Computed values

| Formula | Space group | Case | Method | Remark | Result | experiment |
|---|---|---|---|---|---|---|
| RePd2Co | I4/mmm, No. 139 | - | PET-OMat-S (machine-learned potential) | - | shear modulus (Hill average) 101.6 GPa; Young's modulus (Hill average) 264.5 GPa; elastic constant C11 291.7 GPa; elastic constant C12 198.9 GPa; elastic constant C13 167.6 GPa; elastic constant C33 348.3 GPa | - |
| Cs3RbO2 | P-4m2, No. 115 | - | DFT-LDA | - | volume 27.3 Å³/atom | - |
| Cu5Zn4In | P4/mmm, No. 123 | -1.6% uniaxial strain parallel to [110] | r2SCAN meta-GGA | - | mean transverse strain 0.518 % | - |
| Mg2La2Pt3 | R-3m, No. 166 | - | r2SCAN meta-GGA | - | density 9.473 g/cm³; mean distance to the nearest neighbour 2.735 Å; lattice constant a 5.030 Å; lattice constant c 21.88 Å; mean distance from the La site to its 13 nearest neighbours 3.283 Å | - |
| Ag3Rh3Co6Al4 | Cm, No. 8 | - | HSE06 hybrid DFT | - | calculated band gap 0.00 eV | - |
| V4WC4O | R-3m, No. 166 | - | r2SCAN meta-GGA | - | density of states within about 0.2 eV of the Fermi level 0.644 states/eV per atom; shear modulus (Hill average) 141.4 GPa; Young's modulus (Hill average) 366.9 GPa; elastic constant C11 521.1 GPa; elastic constant C12 173.8 GPa; elastic constant C13 210.4 GPa | - |
| LiRhSi2 | P21/m, No. 11 | - | HSE06 hybrid DFT | - | volume 14.1 Å³/atom | - |
| Mg4Pt3In | P4/mmm, No. 123 | - | r2SCAN meta-GGA | - | density of states within about 0.2 eV of the Fermi level 0.296 states/eV per atom | - |
| IrSb | F-43m, No. 216 | - | DFT-LDA | - | calculated band gap 0.00 eV | - |
| hexagonal iron monogermanide | - | -3% uniaxial strain parallel to [0001] | DFT (PBEsol) | - | volume 13.6 Å³/atom | unstrained FeGe (P213): volume 12.89 Å³/atom (diffraction) |
| Ag5Cu3 | I4mm, No. 107 | - | r²SCAN+SOC | - | density of states within about 0.2 eV of the Fermi level 0.249 states/eV per atom | - |
| Mn2CuGa | P4/mmm, No. 123 | - | PBEsol+DMFT | - | largest lasting moment of a d shell in the paramagnet 2.908 μB; largest instantaneous moment of a d shell 3.223 μB | - |
| YCuSi | P4/nmm, No. 129 | - | BEEF-vdW | - | volume 18.5 Å³/atom | YCuSi (P63/mmc): volume 18.49 Å³/atom (diffraction) |
| Zr2TaNbGe2 | Immm, No. 71 | (001)-plane biaxial strain: +2.4% | r2SCAN meta-GGA | - | volume 19.3 Å³/atom | - |
| C4H7I2NS2 | Cc, No. 9 | +0.8% uniaxial strain parallel to [010] | DSH+SOC | - | calculated band gap 4.06 eV | - |
| Mg4RhPd2Ag | R-3m, No. 166 | (0001)-plane biaxial strain: +1% | r2SCAN meta-GGA | - | strain normal to the (0001) plane -0.581 % | - |
| Cr2NiIr5 | I4/mmm, No. 139 | - | r2SCAN meta-GGA | - | volume 13.4 Å³/atom | - |
| Zr3Pd3Al2Ga | Amm2 | Amm2 order with 33% unlike pairs | SevenNet-l3i5 (machine-learned potential) | doubtful: it relaxed to a cell whose proportions differ from the given one's by over 8% | volume 18.0 Å³/atom | - |
| TiVPtS6 | Cm | - | rev-vdW-DF2 | - | volume 18.4 Å³/atom | - |
| Ti2Pt6B | Fm-3m, No. 225 | - | r²SCAN+SOC | - | density of states within about 0.2 eV of the Fermi level 1.069 states/eV per atom; largest spin moment on one atom 0.937 μB; largest orbital moment on one atom, in size 0.072 μB | - |
| Sn4Te5S | C2/m | - | BEEF-vdW | - | density of states within about 0.2 eV of the Fermi level 0.246 states/eV per atom | - |
| Mo2Ta2S3Te5 | P3m1, No. 156 | using the Mo2V2S3Te5 cell parameters | r²SCAN+rVV10 | - | mean distance to the nearest neighbour 2.598 Å | - |
| La6GeTe3S2 | C2/m, No. 12 | uniaxial ε_[010] = +2.4%, ε⊥ = 0 | r2SCAN meta-GGA | - | density of states within about 0.4 eV of the Fermi level 0.476 states/eV per atom; energy relative to the unstrained cell 5.734 meV/atom; uniaxial stress, positive in tension 2.400 GPa | - |
| Sr3Ga2As4 | C2/m, No. 12 | +0.5% uniaxial strain parallel to [010] | r2SCAN meta-GGA | - | density of states within about 0.2 eV of the Fermi level 0.053 states/eV per atom; energy relative to the unstrained cell 0.086 meV/atom; uniaxial stress, positive in tension 0.350 GPa | - |
| Cs2AgGeBr5Cl | I4mm, No. 107 | using the Cs2AgPbBr5Cl cell parameters | HSE06 hybrid DFT | - | calculated band gap 0.00 eV | - |
| Zr2Ru6C | Fm-3m, No. 225 | - | mBEEF | - | volume 14.0 Å³/atom | - |
| IrCo5Ni | Cmmm | +1% biaxial strain in the (100) plane | MACE-MPA-0 (machine-learned potential) | - | volume 11.6 Å³/atom | - |
| Zn5SeTe4 | I-4m2, No. 119 | - | r2SCAN meta-GGA | - | volume 27.3 Å³/atom | - |
| V5CrFe4 | P4/mmm | - | TM | doubtful: it includes the strain energy of another functional's geometry | energy of formation -0.13 eV/atom | - |
| Mg2SiGeO6 | C2/m, No. 12 | - | r2SCAN meta-GGA | - | mean electron mass 0.38 m_e | - |
| Ti2CoAg | I4/mmm, No. 139 | - | r2SCAN meta-GGA | doubtful | lowest optical phonon at the zone centre (negative if imaginary) 117.0 cm⁻¹ | - |
| YRu3AlSn | P63/mmc | - | DFT-LDA | - | density of states within about 0.4 eV of the Fermi level 1.142 states/eV per atom | - |